Calculated properties

With mBEEF, we obtain for YTi₂Al₄ (I4/mmm, no. 139) a density of states N(E) averaged over approximately E_F ± 0.2 eV of 0.844 states/eV per atom.
Calculations on chalcopyrite AgInSe2 (I-42d) with LDA yield an atomic volume of 26.7 Å³ per atom. Measurements on it find a volume of 27.27 Å³/atom (diffraction).